Within PBE, a (0 1 0) slab of monoclinic ZrO$_{2}$ (space group P2$_{1}$/c) (film thickness 5.2 Å) is found to have a calculated band gap of 2.3 eV. In experiments on bulk ZrO2 (P21/c), the band gap is 5.5 eV.

A (1 1 0) slab of zinc-blende BP (film thickness 20.8 Å) was studied in HSE06, where its calculated band gap equals 1.1 eV. Measurements on bulk BP (zinc blende, F-43m) find a band gap of 2.0 eV.